Simulation summary

When CsMg4P3 in P4/mmm (element: Mg) is calculated with r2SCAN, harmonic, the r2SCAN wavenumber of the lowest Γ-point optical phonon (negative when imaginary) is 41 1/cm, the maximum Γ-point phonon frequency ω_max (r²SCAN, no non-analytic term correction) is 364 1/cm, the lowest cell-doubling phonon frequency (r2SCAN, negative if imaginary) is 28 1/cm, the r2SCAN imaginary soft-mode frequency (most negative value, 0 if none) is 0 1/cm, the highest frequency in the r²SCAN phonon dispersion is 411 1/cm and the average phonon frequency (r2SCAN) is 216 1/cm. We ran r2SCAN+U on CaVSi2O6 in C2/c and found that its modulus of rigidity (G) is 65 GPa and its E-modulus is 164 GPa. We ran r2SCAN with independent particles and HSE06's gap on Cd2Sn2AsP3 in C2, No. 5 and found that its spread in the absorption edge across light polarizations is 0.13 eV, its electronic contribution to the relative permittivity at the independent-particle level is 10.55, its theoretical maximum solar cell efficiency for a film 500 nm thick is 27.5 % and its linear absorption coefficient at a wavelength of 589 nm is 8.88 per μm. When CoTe6O13 (R-3) is measured, the formation enthalpy is -2213 kJ/mol (at 298 K, by acid-solution calorimetry). When CoTe6O13 in R-3, No. 148 is calculated with r2SCAN+U, the ΔEf is -1.2 eV per atom. We ran r2SCAN on Hg2GeSiAs4 in I-4, No. 82 (remark: only rough, in a semimetal) and found that its ratio of the second-largest to the largest principal plasma energy is 0.47. When TaVCo4 in F-43m, No. 216 is calculated with Meep, on r2SCAN, the wire-grid PER at 365 nm is 35.9 dB and the wire-grid polarizer transmittance at 365 nm is 67 %. When Li2Mg3Si2 in R3m, No. 160 is calculated with HSE06, the mean atomic volume is 18 Å^3/atom. We ran r2SCAN+rVV10 on thortveitite-type In2Si2O7 and found that its ΔEf is -2.6 eV per atom. We ran r2SCAN on the Co2Si3 (012) surface in Pcca, No. 54 (spin-paired calculation) and found that its surface formation energy is 1.1 J m⁻². We ran AMSET without the carriers' screening of phonons (r2SCAN's bands fitted to HSE06's, with spin-orbit coupling) on Cu2MgSiTeSe3 in Cm, No. 8 and found that its fraction of hole scattering due to polar phonons in the pure crystal at room temperature is 96 %, its p-type power factor anisotropy at room temperature (AMSET, best-axis peak over worst-axis value at the same doping) is 2.5, its (S²σ)_max for hole doping along the highest-PF axis (AMSET, T = 300 K) is 13.2 μW/(cm K²), its electrical conductivity σ computed with AMSET for 10¹⁹ cm⁻³ hole doping at room temperature is 70 S/cm and its AMSET-calculated mobility at room temperature for a hole concentration of 10¹⁹ cm⁻³ is 44 cm2/V·s. When ordered Bi2Te1.5S1.5 in R3m, No. 160 is calculated with AMSET without the carriers' screening of phonons (r2SCAN's bands fitted to HSE06's, with spin-orbit coupling), the AMSET hole drift mobility at T = 600 K is 24 cm2/V·s, the maximum p-type power factor at 600 K from AMSET is 5.1 μW/(cm K²), the thermoelectric power from AMSET for 10¹⁹ holes/cm³ at 600 K is 118 μV/K, the p-type zT_max at 600 K for an assumed κ_lat is 0.21, the AMSET hole mobility along the second-best axis at 600 K is 31 cm2/V·s and the intrinsic hole–polar-phonon scattering rate at 600 K is 146.8 per ps. We ran r2SCAN, of the electrons alone, at long wavelengths on BiSbTe3 in R3m and found that its linear birefringence is 1.236 and its index of refraction (n) is 5.427.